First-principles data

RbCu4TeS2 [P4/mmm, tetragonal] by r²SCAN => atomic volume 19.5 A^3/atom
rutile MgF2 by r²SCAN+rVV10 => atomic volume 10.7 A^3/atom [measured: volume 10.87 Å³/atom (diffraction)]
Li2RuSi3 [P63/mmc] by r²SCAN => atomic volume 14.1 A^3/atom
AgAlSiTe4 [I-4, tetragonal] by r²SCAN+rVV10 => atomic volume 30.4 A^3/atom
Ca2PtTe [Fm-3m, cubic] by r²SCAN => atomic volume 25.0 A^3/atom
KVW3O12 [P1, triclinic] by r²SCAN => atomic volume 15.6 A^3/atom
TlBiS2 [P4/nmm, tetragonal] by r²SCAN+rVV10 => atomic volume 26.8 A^3/atom [measured: TlBiS2 (R-3m): volume 26.59 Å³/atom (295 K, diffraction)]
rhombohedral GaF3 by r²SCAN+U => atomic volume 11.5 A^3/atom [measured: volume 11.77 Å³/atom (293 K, diffraction)]
ZrV2O7 [R-3m] by HSE06 => atomic volume 19.6 A^3/atom
alpha-AlF3 [R-3c, rhombohedral] by r²SCAN => atomic volume 10.8 A^3/atom [measured: volume 10.90 Å³/atom (diffraction)]
K3PS4 [Pnma, orthorhombic] by r²SCAN+rVV10 => atomic volume 26.3 A^3/atom [measured: volume 26.93 Å³/atom (diffraction)]
BiVO4 [Pmn21] by r²SCAN => atomic volume 15.3 A^3/atom [measured: BiVO4 (Pbcn): volume 13.46 Å³/atom (diffraction)]
CsGeI3 [Pmn21] by r²SCAN+rVV10 => atomic volume 42.1 A^3/atom [measured: CsGeI3 (R3m): volume 42.79 Å³/atom (293 K, diffraction)]
YbAg2 [Imma, orthorhombic] by r²SCAN => atomic volume 22.2 A^3/atom [measured: volume 22.93 Å³/atom (diffraction)]
NiPtSi2Se2 [Pm] by r²SCAN+rVV10 => atomic volume 16.9 A^3/atom
SrIn2 [P6_3/mmc, hexagonal] by r²SCAN => atomic volume 29.8 A^3/atom
K3HgZn2Sb3 [Cmcm, orthorhombic] by r²SCAN+rVV10 => atomic volume 31.4 A^3/atom
ThOs2 [Fd-3m] by r²SCAN => atomic volume 19.0 A^3/atom [measured: volume 19.13 Å³/atom (diffraction)]
CsSiBr3 [P2_1/m, monoclinic] by r²SCAN+rVV10 => atomic volume 36.2 A^3/atom
CaGa2As2 [R-3m, rhombohedral] by rev-vdW-DF2 => atomic volume 23.1 A^3/atom
Ba3In2MoO9 [P-3m1, trigonal] by r²SCAN => atomic volume 14.4 A^3/atom
Pt3PbP [P4mm, tetragonal] by r²SCAN => atomic volume 18.4 A^3/atom
Chevrel phase LiMo6S8 by PBEsol => atomic volume 17.6 A^3/atom
Sc3Mg3RhPd2 [P-62m] by r²SCAN => atomic volume 18.9 A^3/atom
K3ScCl6 [P2_1/c, monoclinic] by r²SCAN+rVV10 => atomic volume 27.2 A^3/atom
Rb2UTiO6 [R3m, rhombohedral] by r²SCAN => atomic volume 13.9 A^3/atom
ZrWRe [Imma] by r²SCAN => atomic volume 17.9 A^3/atom
SrOs2O6 [P-31m, trigonal] by r²SCAN => atomic volume 14.0 A^3/atom
Ca3Pb [Pm-3m, cubic] by r²SCAN => atomic volume 32.0 A^3/atom
NiIn2 [I4/mcm] by r²SCAN => atomic volume 18.5 A^3/atom
WC-type MoN by r²SCAN => atomic volume 10.1 A^3/atom [measured: MoN (P63mc): volume 10.01 Å³/atom (diffraction)]
SbSeS [P3m1] by r²SCAN => atomic volume 26.2 A^3/atom